CsIO3 (R3m): theory against experiment

Band gap
- calculated, rSCAN: 3.42 eV
- calculated, BLYP: 3.34 eV
- calculated, r2SCAN: 3.51 eV
- calculated, vdW-DF3-opt2: 2.69 eV
- calculated, LDA: 2.47 eV
- calculated, PBE: 3.18 eV
- calculated, PBE+D3: 2.96 eV
- calculated, mBJ: 3.96 eV
- calculated, evGW0, on the r2SCAN structure: 5.77 eV
- calculated, PBE0, on the r2SCAN structure: 5.03 eV
- calculated, rVV10: 2.70 eV
- calculated, r2SCAN0: 5.45 eV
- calculated, r2SCAN+rVV10, corrected for spin-orbit coupling: 3.11 eV
- calculated, HSE06: 4.30 eV
- experiment: 4.2 eV (powder)

Lattice constant a
- calculated, HSE06+D3: 6.541 Å
- calculated, B3LYP: 6.783 Å
- calculated, PBE0: 6.69 Å
- calculated, PBE+D3: 6.617 Å
- calculated, r2SCAN: 6.632 Å
- calculated, BEEF-vdW: 6.839 Å
- calculated, PBEsol: 6.517 Å
- calculated, optB86b-vdW: 6.545 Å
- calculated, LDA: 6.361 Å
- calculated, vdW-DF2: 6.734 Å
- calculated, r2SCAN+D4: 6.596 Å
- calculated, HSE06: 6.669 Å
- calculated, PBE: 6.737 Å
- calculated, r2SCAN+D3: 6.581 Å
- experiment: 6.605 Å (296 K, diffraction)

Volume
- calculated, PBE0: 21.23 Å³/atom
- calculated, r2SCAN0: 20.28 Å³/atom
- calculated, PBE: 22.17 Å³/atom
- calculated, LDA: 17.86 Å³/atom
- calculated, r2SCAN+D4: 20.21 Å³/atom
- calculated, revPBE: 25.57 Å³/atom
- calculated, vdW-DF-cx: 19.71 Å³/atom
- calculated, HSE06: 21.33 Å³/atom
- calculated, B3LYP: 22.6 Å³/atom
- calculated, r2SCAN: 20.61 Å³/atom
- calculated, PBEsol: 19.66 Å³/atom
- calculated, LAK: 20.83 Å³/atom
- calculated, vdW-DF2: 21.93 Å³/atom
- calculated, HSEsol: 19.61 Å³/atom
- experiment: 20.37 Å³/atom (296 K, diffraction)

Lattice constant c
- calculated, PBE0: 8.215 Å
- calculated, RPBE: 9.37 Å
- calculated, HSEsol: 7.961 Å
- calculated, r2SCAN: 8.116 Å
- calculated, vdW-DF2: 8.405 Å
- calculated, r2SCAN+D4: 8.048 Å
- calculated, PBE: 8.459 Å
- calculated, LDA: 7.744 Å
- calculated, HSE06: 8.235 Å
- calculated, PBEsol: 8.016 Å
- calculated, revTPSS: 8.168 Å
- calculated, BLYP: 8.82 Å
- calculated, r2SCANh: 8.086 Å
- calculated, r2SCAN0: 8.028 Å
- experiment: 8.087 Å